Calculated properties

HSE gives Cs$_{3}$Y$_{2}$ScSe$_{6}$ (C2/m, No. 12) a calculated energy band gap of 2.47 eV.

HSE predicts that KBi(SO$_{4}$)$_{2}$ (R32, No. 155) has a calculated energy band gap of 5.88 eV.

r²SCAN predicts that YAgSnS$_{3}$ (Pnma, No. 62) has a calculated energy band gap of 1.86 eV.

HSE gives NaAlH4 (I41/a) a calculated energy band gap of 5.81 eV.

HSE gives vacancy-ordered double perovskite Cs$_{2}$HfCl$_{6}$ a calculated energy band gap of 5.53 eV. When it is measured, the optical gap is 5.6 eV (powder, photoluminescence excitation maximum of the intrinsic 375 nm emission).

HSE gives La$_{2}$AsP (P4/mmm, No. 123) a calculated energy band gap of 0.00 eV.

HSE gives C$_{6}$H$_{6}$Cl$_{2}$CuN$_{4}$ (P2$_{1}$, No. 4) a calculated energy band gap of 2.87 eV.

HSE predicts that Na$_{3}$PaSe$_{4}$ (Cmmm, No. 65) has a calculated energy band gap of 2.27 eV.